Simulation summary

NaCuSe [P-6m2] was studied in PBEsol+SOC, where its calculated E_gap equals 0.00 eV.

Hf2Ta2CN2 [Imm2] was studied in HSE06, where its calculated E_gap equals 0.00 eV.

Within HSE06, chalcopyrite ZnSiN2 (+2% biaxial strain in the (110) plane, other dimensions held) is found to have a calculated E_gap of 4.39 eV.

In4AsPBi2 [I-4] (-0.75% biaxial strain in the (001) plane) was studied in HSE06, where its calculated E_gap equals 0.00 eV.

Al3P2As [P-4m2] was studied in SCAN, where its calculated E_gap equals 1.74 eV.

SrCaAg4 [Cm] was studied in HSE06, where its calculated E_gap equals 0.00 eV.

TiNbVBi [I4/mmm] was studied in HISS, where its calculated E_gap equals 0.00 eV.

Ca6CuAu2Bi3 [Immm] was studied in vdW-DF3-opt2, where its calculated E_gap equals 0.00 eV.

Within HSE06, PdAuNiSn2 [P3m1] (+1% biaxial strain in the (10-10) plane) is found to have a calculated E_gap of 0.00 eV.

Within HSE06, Y2CuO2 [I4/mmm] is found to have a calculated E_gap of 0.00 eV.

Within HSE12s, RhSi [P21/c] is found to have a calculated E_gap of 0.00 eV.

Within PBEsol+SOC, BaMgIn3 [I-4m2] is found to have a calculated E_gap of 0.00 eV.

AgRu7 [P4/mmm] (on the lattice of AgCu7) was studied in PBEsol, where its calculated E_gap equals 0.00 eV.

HfTeH2 [R3m] was studied in HSE06, where its calculated E_gap equals 0.79 eV.

Within r2SCAN+D3(BJ), ZnPI [Cmcm] is found to have a calculated E_gap of 0.00 eV.

In the lab, unstrained In2O3 (corundum type, R-3c) shows a band gap of 3.0 eV (approximate). Within DD-RSH-CAM+SOC, corundum-type In2O3 [R-3c] (+0.75% biaxial strain in the (11-20) plane) is found to have a calculated E_gap of 3.70 eV.

Experiment gives unstrained CaIn2S4 (Fd-3m) an optical gap of 2.03 eV (powder, direct, hydrothermal microspheres, UV-Vis DRS Tauc plot). Within DD-RSH-CAM, CaIn2S4 [Cccm] (on the lattice of CaGa2S4) is found to have a calculated E_gap of 3.49 eV.

ScZrRuCo [F-43m] (on the lattice of ScZrRuIr) was studied in r2SCAN, where its calculated E_gap equals 0.00 eV.

CaInO6I [P312] was studied in HSE06, where its calculated E_gap equals 4.24 eV.

As measured, Ba2IrO4 (I4/mmm) has a band gap of 0.11 eV (film, 295 K, optical absorption edge). Ba2IrO4 [I4/mmm] (+2.4% shear strain between [100] and [001]) was studied in rMS-RPBEl, where its calculated E_gap equals 0.00 eV.

As measured, CuCNS (P63mc) has a band gap of 3.6 eV. Within RS-DDH, CuCNS [P63mc] (remark: doubtful: the result may owe much to the strain of another method's geometry) is found to have a calculated E_gap of 3.56 eV.

WMoN [P4/nmm] was studied in HISS+SOC, where its calculated E_gap equals 0.00 eV.

Within HSE06, LaPd4Cu [Cmmm] is found to have a calculated E_gap of 0.00 eV.

Within HSE06, ZnAsS [Pmn21] is found to have a calculated E_gap of 0.00 eV.

Within DD-r2SCANH, MgGaAsO [Pca21] is found to have a calculated E_gap of 2.14 eV.

Within HSE06, LiYSeTe [R3m] is found to have a calculated E_gap of 1.81 eV.

Mg2Hg4Se5S [Cm] (-0.75% biaxial strain in the (100) plane) was studied in HSE06, where its calculated E_gap equals 1.16 eV.

L12 VPt3 (-3% uniaxial strain along [001]) was studied in HISS, where its calculated E_gap equals 0.00 eV.

Within HSE06, TiRuPdGa [I-4m2] (on the lattice of ZrRuPdGa) is found to have a calculated E_gap of 0.00 eV.

GaAl3N3Bi [P3m1] was studied in HSE06, where its calculated E_gap equals 0.00 eV.

VMo5 [Cmmm] was studied in HISS, where its calculated E_gap equals 0.00 eV.

Ba4Sc4As3P [I4mm] was studied in HISS, where its calculated E_gap equals 0.00 eV.